* orthorhombic calcium metatantalate in Pnma, No. 62: r2SCAN+rVV10 ΔEf -3.33 eV atom⁻¹
* C14 YOs2 in P63/mmc: r²SCAN ΔEf -0.35 eV atom⁻¹ [measured: formation enthalpy -74.4 kJ/mol, or -0.257 eV/atom (powder, direct synthesis calorimetry at 1473 K)]